Computed values

[HSE06] orthorhombic Ba1 Ca1 O4 Sn1 (Cmc21), on the lattice of BaSrSnO4: calculated band gap = 4.05 eV
[SCAN] Cd2Hg4S3Se3 (Cm), -2.4% biaxial strain in the (100) plane, other dimensions held: calculated band gap = 0.00 eV
[rSCAN] CrB-type MoB, -0.5% biaxial strain in the (100) plane: calculated band gap = 0.00 eV; vs lab value: unstrained MoB (β, Cmcm): band gap = 0 eV (metallic, no gap)
[LDA] tetragonal Al4 Co1 Ni2 Zr1 (P4/mmm): calculated band gap = 0.00 eV
[HSE06] rhombohedral Hg1 Pb4 Se5 (R-3m): calculated band gap = 0.84 eV
[HSE06] orthorhombic As2 Mo1 (Cmc21), -2% biaxial strain in the (001) plane: calculated band gap = 0.00 eV; vs lab value: unstrained As2 Mo1 (C2/m): band gap = 0 eV (a metal, no gap)
[PBEsol] trigonal Cd4 Mg1 Te8 Zn3 (P3m1): calculated band gap = 0.70 eV
[r2SCAN] orthorhombic Al1 Ga6 P1 Sb6 (Imm2): calculated band gap = 0.63 eV
[r2SCAN] monoclinic Cd2 K2 Pb1 Te4 (C2/m), +1% uniaxial strain along [100]: calculated band gap = 1.40 eV
[EV93] ZnCN2 (P63/mmc): calculated band gap = 2.02 eV; vs lab value: ZnCN2 (I-42d): band gap = 4.32 eV (indirect gap)
[HSE12s] orthorhombic Mo1 Ti2 Zn2 Zr1 (Cmmm), +1.5% uniaxial strain along [001]: calculated band gap = 0.00 eV
[r2SCAN] hexagonal C1 Ga1 Re2 (P63/mmc), at 5 GPa: calculated band gap = 0.00 eV
[r2SCAN] orthorhombic Mn3 Ti1 V6 Zr2 (Immm): calculated band gap = 0.00 eV
[PBEsol] tetragonal Hf1 Mo4 N4 (I4/m): calculated band gap = 0.00 eV
[r2SCAN] CaGa2GeO6 (R-3): calculated band gap = 4.31 eV
[r²SCAN0] ilmenite-type ZnSnO3 (R-3), -1% uniaxial strain along [0001]: calculated band gap = 4.53 eV; vs lab value: unstrained ZnSnO3 (R-3): band gap = 3.7 eV (powder, optical absorption)
[SCAN0] orthorhombic Cu2 Ge1 O4 Pb1 (I222): calculated band gap = 2.92 eV
[r²SCAN0] trigonal Cd6 Pb2 S7 Se1 (P3m1): calculated band gap = 2.77 eV
[mBEEF] rhombohedral Ba1 Ca3 Cu2 Pt6 (R3m): calculated band gap = 0.00 eV
[HSE06+D3] La2GeCl2 (R-3m), +1.6% biaxial strain in the (0001) plane: calculated band gap = 0.89 eV
[PBEsol+D3(BJ)] tetragonal F4 Xe1 (I4/m): calculated band gap = 3.17 eV
[PBEsol] Cs2AgBiBr6 double perovskite, +3% biaxial strain in the (111) plane, other dimensions held: calculated band gap = 1.16 eV; vs lab value: unstrained Cs2AgBiBr6 (Fm-3m): band gap = 1.79 eV (single crystal, 300 K, diffuse reflectance)
[r2SCAN] monoclinic Cu1 Ni1 Pd2 Sn4 (C2/m): calculated band gap = 0.00 eV
[r2SCAN] orthorhombic N4 Nb2 Ta1 V1 (Pmm2): calculated band gap = 0.00 eV